Calculations on Ge2SSe in P21/c with optB88-vdW yield an average volume per atom of 24.1 A^3/atom.
Calculations on NiCu2Al in F-43m with RPBE yield an average volume per atom of 12.5 A^3/atom.
Calculations on Pb2GeTe3 in P3m1 with PBE yield an average volume per atom of 33.2 A^3/atom.
Calculations on Ge2Si in C2/m (-0.5% biaxial strain in the (001) plane) with SCAN yield an average volume per atom of 21.7 A^3/atom.
Calculations on Sc2GeSiO7 in Cm with MACE-MPA-0 (machine-learned potential) yield an average volume per atom of 12.3 A^3/atom.
Calculations on Ba2SnTiO6 in Amm2 (-0.5% biaxial strain in the (001) plane) with PBEsol yield an average volume per atom of 13.4 A^3/atom.
With PBEsol, we obtain for 2H-CuAlO2 in P63/mmc (-3% uniaxial strain along [0001]) an average volume per atom of 9.8 A^3/atom. When unstrained CuAlO2 (P63/mmc) is measured, the volume is 9.99 Å³/atom (diffraction).
Calculations on In2BAlN4 in I-4 with PBEsol yield an average volume per atom of 11.1 A^3/atom.